compound & symmetry & case & experiment & functional & remark & result \\
\hline
NaCaIrH6 & P4/nmm & - & - & DFT (r2SCAN) & - & mean atomic volume 10.6 Å³/atom \\
LaScAl2O6 & P-3m1 & +1.5% uniaxial strain along [11-20], other dimensions held & - & DFT (r2SCAN) & - & calculated E_gap 4.05 eV \\
ReFe5Ni & R3m & - & - & DFT (r2SCAN) & - & density of states N(E) averaged over approximately EF ± 0.2 eV 0.725 states/eV per atom; spin polarisation in the vicinity of the Fermi level -43.02 %; largest single-site spin moment (m_max) 3.049 μ_B \\
ordered La₂AgIn₀.₅Ga₀.₅ & R-3m, No. 166 & - & - & PET-OMat-S (machine-learned potential) & - & c44 11.67 GPa; νH 0.366; polycrystalline P-wave velocity 3.071 km/s; aggregate shear-wave velocity VS 1.413 km/s; Debye temperature ΘD from the average sound velocity 154.8 K \\
Bi₃SbSe₃ & P2₁/m, No. 11 & - & - & TPSS & doubtful: it includes the strain energy of another functional's geometry & heat of formation -0.25 eV atom⁻¹ \\
AgFPbSe & P4/nmm, No. 129 & - & - & DFT-PBEsol & - & length of lattice vector a 4.083 Å; c-axis lattice parameter 9.358 Å; crystallographic density Dx 8.791 g/cm3; ⟨dNN⟩ 2.640 Å \\
HfNaNbO₆Pb & F-43m, No. 216 & - & - & DFT-PBEsol & - & heat of formation -2.54 eV atom⁻¹ \\
AuCoGeMn & F-43m, No. 216 & on the lattice of MnRhCoGe & - & DFT (LDA) & - & density of states N(E) averaged over approximately EF ± 0.2 eV 0.789 states/eV per atom; average vF 3.433 10⁵ m/s; spin polarisation in the vicinity of the Fermi level -31.78 %; largest single-site spin moment (m_max) 2.983 μ_B \\
CsAsO2 & P3121 & - & - & SevenNet-0 (machine-learned potential) & - & lowest zone-center optical phonon frequency (negative if imaginary) -116.1 cm^-1 \\
IrPd₃Te₆ & Cm, No. 8 & - & - & DFT-PBEsol & doubtful & heat of formation -0.26 eV atom⁻¹ \\
TiWO5 & Pmc21 & - & - & DFT (r2SCAN) & - & calculated direct gap Eg,dir 1.122 eV \\
L10 CoPt & - & - & net moment 1.2 μB/atom & DFT-PBEsol & - & total magnetic moment per atom 1.10 μB/atom \\
cubic KO₃Ta & - & +0.75% shear strain between [110] and [001] & unstrained KO3Ta (Pm-3m): smallest direct gap 4.15 eV (295 K, spectroscopic ellipsometry) & DD-RSH-CAM & - & calculated direct gap Eg,dir 4.934 eV \\
CdKO₂Rb & I4mm, No. 107 & +3% biaxial strain in the (001) plane & - & PBEsol+D3(BJ) & - & hole effective mass (harmonic mean over directions) 1.931 mₑ; strain energy 5.646 meV/atom; average of the two in-plane principal stresses (tension taken as positive) 1.376 GPa \\
AlAsHRb & P6₃mc, No. 186 & - & - & hybrid DFT (HSE06) & - & calculated direct gap Eg,dir 2.947 eV; modulus of rigidity (Hill average) 24.29 GPa; Hill Young's modulus EH 59.59 GPa; c11 82.33 GPa; c12 29.03 GPa; c13 15.85 GPa \\
B8 BeSe & - & at 4 GPa & BeSe (F-43m) at ambient pressure: band gap 4.2 eV & hybrid DFT (HSE06) & - & calculated E_gap 1.02 eV \\
Cl₅Cs₂In & P4/mmm, No. 123 & -0.5% uniaxial strain along [100] & - & DFT (r2SCAN) & doubtful & hole effective mass (harmonic mean over directions) 1.754 mₑ \\
Ca₂O₄Si & I4/mmm, No. 139 & at 16 GPa & - & vdW-DF3-opt2 & - & c33 434.7 GPa; c44 110.8 GPa; νH 0.268; polycrystalline P-wave velocity 9.918 km/s; aggregate shear-wave velocity VS 5.586 km/s; Debye temperature ΘD from the average sound velocity 863.8 K \\
RhSn₄ & P3₁21, No. 152 & +1% biaxial strain in the (11-20) plane & - & hybrid DFT (HSE06) & - & calculated E_gap 0.00 eV \\
YbFe2Ge2 & I4/mmm & spins alternating (001) planes & - & DFT (r2SCAN) & doubtful & density of states N(E) averaged over approximately EF ± 0.4 eV 2.398 states/eV per atom \\
MnCoPd2Pt8 & I4mm & - & - & MACE-MPA-0 (machine-learned potential) & without LO-TO splitting & top zone-centre optical mode 228 cm^-1 \\
wurtzite MgTe & P6₃mc, No. 186 & -3% uniaxial strain along [11-20] & - & MS0 & - & conduction-band effective mass 0.20 mₑ \\
C₃In₃Sc & P6₃/mmc, No. 194 & - & - & SCAN+rVV10 & - & calculated E_gap 0.54 eV \\
BaPt₃Si & P4/nmm, No. 129 & - & - & DFT (r2SCAN) & - & heat of formation -0.83 eV atom⁻¹ \\